DFT results

| compound | space group | system | functional | remark | result | experiment |
|---|---|---|---|---|---|---|
| (001)-oriented Nb5Se2S2 surface | C2/m | 20.8 Å slab | DFT (PBEsol) | - | DOS within ~0.2 eV of EF 0.581 states/eV per atom | - |
| (100)-oriented MoGeSi surface | I4mm | 6.5 Å slab | DFT (PBEsol) | - | DOS within ~0.2 eV of EF 0.770 states/eV per atom | - |
| (110)-oriented Ag surface | - | 8.5 Å slab | revPBE | doubtful | DOS within ~0.2 eV of EF 0.318 states/eV per atom | - |
| NiSi | - | (001) slab, ~11 Å thick, outermost Si replaced by Ge | DFT (PBE) | - | DOS within ~0.2 eV of EF 0.404 states/eV per atom | - |
| Ni2GeSi | - | (100) slab, ~9 Å thick, outermost Ge replaced by Sn | DFT (PBE) | - | DOS within ~0.2 eV of EF 0.345 states/eV per atom | - |
| (11-20)-oriented WAlN2 surface | P3m1 | 7.4 Å slab | DFT (PBE) | - | DOS within ~0.2 eV of EF 0.174 states/eV per atom | - |
| InAlNSb | P3m1 | - | DFT (r2SCAN) | - | DOS within ~0.2 eV of EF 0.207 states/eV per atom | - |
| Fe2AlB2 | Cmmm | - | DFT (LDA) | - | DOS within ~0.2 eV of EF 0.423 states/eV per atom; electron spin polarization in an energy window around EF -12.96 %; largest on-site spin moment 1.350 Bohr magnetons | ordered moment 1.22 μB (for Fe, 5 K, SQUID saturation magnetization per Fe atom) |
| (110)-oriented FeNiS4 surface | P2/m | 5.4 Å slab | DFT (LDA) | doubtful | DOS within ~0.2 eV of EF 0.722 states/eV per atom | - |
| CuSe | P4/nmm | isolated sheet, 3-layer | PBEsol+D3(BJ)+SOC | - | DOS within ~0.2 eV of EF 0.679 states/eV per atom | - |
| Hf2VS3Te3 | Cm | isolated sheet, layer number N = 1 | DFT (LDA) | doubtful: the average over energy may be far from the value at the Fermi level itself, and can even change the other way | DOS within ~0.2 eV of EF 0.725 states/eV per atom | - |
| CuSnO2 | P4mm | isolated sheet, 2-layer | PBE+D3(BJ) | - | DOS within ~0.2 eV of EF 0.299 states/eV per atom | - |
| (100)-oriented Te surface | Cmmm | 9.0 Å slab | DFT (r2SCAN) | doubtful | DOS within ~0.2 eV of EF 0.642 states/eV per atom | - |
| (11-20)-oriented TiNbN2 surface | P-6m2 | 8.9 Å slab | rev-vdW-DF2 | - | DOS within ~0.2 eV of EF 0.672 states/eV per atom | - |
| NbW2 | Fmmm | - | DFT (PBE) | - | DOS within ~0.2 eV of EF 0.457 states/eV per atom; mean Fermi velocity ⟨vF⟩ 7.869 10⁵ m/s | - |
| TiMg | Pm-3m | - | DFT (r2SCAN) | - | DOS within ~0.2 eV of EF 0.757 states/eV per atom; mean Fermi velocity ⟨vF⟩ 2.309 10⁵ m/s | - |
| RhCo | Pmmn | - | optB88-vdW | - | DOS within ~0.2 eV of EF 1.348 states/eV per atom; mean Fermi velocity ⟨vF⟩ 2.729 10⁵ m/s; electron spin polarization in an energy window around EF 8.16 %; largest on-site spin moment 1.551 Bohr magnetons | - |
| AuPt | - | (110) slab, ~8 Å thick, outermost Au replaced by Al | DFT (PBEsol) | - | DOS within ~0.2 eV of EF 0.427 states/eV per atom | - |
| (010)-oriented ZrPtSi2 surface | Pmc2_1 | 13.8 Å slab | DFT (PBEsol) | - | DOS within ~0.2 eV of EF 0.673 states/eV per atom | - |
| (100)-oriented La3Sc surface | Imm2 | 3.6 Å slab | DFT (r2SCAN) | - | DOS within ~0.2 eV of EF 2.419 states/eV per atom | - |
| VPtSi | - | (110) slab, about 8 Å thick, orientation given in the ordered crystal's axes, with zirconium in place of the outermost silicon | DFT (PBEsol) | - | DOS within ~0.2 eV of EF 0.673 states/eV per atom; electron spin polarization in an energy window around EF 41.75 %; largest on-site spin moment 1.491 Bohr magnetons | - |
| (111)-oriented L12 TiCo3 surface | Pm-3m | 8.2 Å slab | DFT (PBE) | - | DOS within ~0.2 eV of EF 1.054 states/eV per atom; electron spin polarization in an energy window around EF -47.41 %; largest on-site spin moment 1.253 Bohr magnetons | - |
| (001)-oriented W2Ag surface | Fmmm | 20.8 Å slab | DFT (r2SCAN) | - | DOS within ~0.2 eV of EF 0.720 states/eV per atom | - |
| B2CTe | P3m1 | isolated sheet, 3-layer | PBE+rVV10L | doubtful: differences from other cells or methods may come from unequal k-meshes, smearings or other settings | DOS within ~0.2 eV of EF 0.265 states/eV per atom | - |